DFT results

[DFT-PBEsol] AlB2-type HfB2 (P6/mmm): mass density = 11.38 g/cm³, average nearest-neighbour interatomic distance = 2.036 Å, lattice parameter a = 3.127 Å, lattice parameter c = 3.447 Å, ⟨dNN⟩ (Hf site, 12-fold coordination) = 2.496 Å; vs lab value: density = 11.19 g/cm³, a = 3.14, c = 3.48 Å (powder)